Computed values

W2Co3Pt4 in C2/m; PBEsol; shortest distance between two atoms 2.504 Å
C1 N4 Si2 in Aea2, Ir(Si) center, 1 of 8 replaced; WC; calculated gap between filled and empty levels 0.336 eV
Ru4Bi7Pb in Cm; HSE06; formation energy 0.01 eV per atom
MgScGa in P63/mmc, (10-10) surface, 4.1 Å film; HSE12s; density of states within about 0.2 eV of the Fermi level 0.835 states/eV per atom
Pt8 Te1 in I4/mmm, (001) surface, thickness t = 5.9 Å; mBEEF; work function 5.60 eV
Ca1 Cu2 O3 in Pmmn; r²SCAN+SOC; density of states within about 0.4 eV of the Fermi level 0.274 states/eV per atom
Cs1 K3 Mg2 Pb2 in Pm, Na(Mg) center, 1 of 8 replaced; PET-OMAD-S+D3(BJ) (machine-learned potential); substitution energy 0.33 eV
Ba1 Cs2 I4 in C2/m, (010) surface, thickness t = 7.6 Å; PBEsol; surface energy 0.23 J/m²
Al2 In1 N5 Sc2 in Imm2, neutral V(N) center (next to 4 Al and 2 Sc), supercell of 50 atoms; HSE06 (remark: doubtful); calculated widest gap near the Fermi level 1.274 eV
Ga3 In1 N2 Sb2 in C2, Cd(In) center, 1 of 4 replaced; PBEsol; substitution energy 0.52 eV
Au2 Mg7 Pt2 in Imm2, Li(Mg) center (next to 1 Au, 8 Mg and 3 Pt), 7.14% Li substitution; HSE12; density of states within about 0.4 eV of the Fermi level 0.270 states/eV per atom
S1 Se5 Sn2 Ta1 in Cm, sheet, layer count 2; r²SCAN+D3(BJ)-ATM; density of states within about 0.2 eV of the Fermi level 0.180 states/eV per atom
Al8 Co4 Ir3 Rh1 in P4/mmm; MACE-MPA-0 (machine-learned potential); elastic constant C44 132.1 GPa; highest zone-centre vibration of the computed cell 409.3 cm⁻¹; energy of mixing from RhCoAl2 and IrCoAl2 in the P4/mmm structure -3.885 meV/atom; Poisson's ratio (Hill average) 0.279; longitudinal speed of sound in a polycrystal 6.233 km/s; transverse speed of sound in a polycrystal 3.451 km/s
chalcopyrite AgGaSe2 in I-42d; PBEsol; calculated widest gap near the Fermi level 0.230 eV; calculated gap between filled and empty levels 0.230 eV; vs observed: band gap 1.77 eV (optical transmission edge)
Pt1 Sc2 Sn1 in P21/m, (010) surface, thickness t = 8.8 Å; r2SCAN; surface energy 1.39 J/m²
Al3 As1 In1 Sb3 in Cm, (010) surface, thickness t = 6.5 Å; HSEsol; calculated band gap 0.64 eV
Hf1 S1 Se3 Zr1 in Cm, sheet, layer count 2; r²SCAN+D3(BJ) (remark: doubtful); electron affinity 5.15 eV
Ge2Si3 in I-4m2; GFN1-xTB (tight binding); calculated widest gap near the Fermi level 0.303 eV; calculated gap between filled and empty levels 0.303 eV
Pd1 Sr2 in Pnma, (001) surface, thickness t = 19.3 Å; r²SCAN+SOC (remark: doubtful: it includes the strain energy of another functional's geometry); surface energy 0.41 J/m²
Ba8 Ir1 Sr6 in R-3, (11-20) surface, thickness t = 11.4 Å; r2SCAN; mean distance to the nearest neighbour 3.675 Å; distance between the film's outermost nuclei 10.75 Å; shortest distance between two atoms 2.945 Å
Br6 Pb6 S1 Se2 in C2/m; r²SCAN+rVV10; density 6.577 g/cm³; mean distance to the nearest neighbour 3.031 Å; lattice constant a 7.518 Å; lattice constant b 13.02 Å; lattice constant c 10.18 Å; β of the conventional cell 104.3 °
In2 Se1 in Cmcm, (001) surface, thickness t = 9.0 Å; SOGGA (remark: doubtful: it includes the strain energy of another functional's geometry); surface energy 0.35 J/m²
Hf2 Mo1 Si2 in P4/mbm, (100) surface, thickness t = 9.9 Å; PBEsol; density of states within about 0.2 eV of the Fermi level 0.757 states/eV per atom
Ba2 Ni2 Rh1 in R-3m; r2SCAN (remark: without LO-TO splitting); highest zone-center phonon 223 cm⁻¹
GeSi2 in P63/mmc, neutral Si vacancy (next to 4 Si), 36-atom cell, Si-rich; LDA (remark: doubtful: it includes the strain energy of another functional's geometry); formation energy 3.36 eV
ScPt2In in P4/mmm; r²SCAN+SOC; density of states within about 0.2 eV of the Fermi level 0.417 states/eV per atom; mean Fermi velocity 5.864 10⁵ m/s
Ge2 Y1 Zn2 in Cmcm; PET-MAD-S 1.6 (machine-learned potential) (remark: without LO-TO splitting); highest zone-center phonon 216 cm⁻¹
Ba1 In2 Mg2 Sr2 in R-3m, (11-20) surface, thickness t = 13.0 Å; HSE06 (remark: doubtful: it includes the strain energy of another functional's geometry); surface energy 0.66 J/m²
Co1 Ru1 Sc1 Zr1 in F-43m, (110) surface, thickness t = 6.7 Å; r²SCAN+rVV10; surface energy 2.42 J/m²
Bi2 O11 Ti4 in C2/m, vanadium substituting for Ti (site 2 of 2), 1 of 8 replaced; HSE06 (remark: doubtful); calculated widest gap near the Fermi level 2.691 eV; vs observed: undoped Bi2 O11 Ti4 (monoclinic, C2/c): optical gap 3.24 eV (powder, UV-Vis diffuse reflectance)
Ag1 Cl4 F2 Fr1 Sn1 in C2; r²SCAN+SOC (remark: doubtful); hole mass (harmonic mean over directions) 4.036 m_e
As2 Ga6 P3 Sb1 in Pmm2, neutral Sb(P) center (site 2 of 3), relative to the pure elements, supercell of 24 atoms; r2SCAN; formation energy 0.81 eV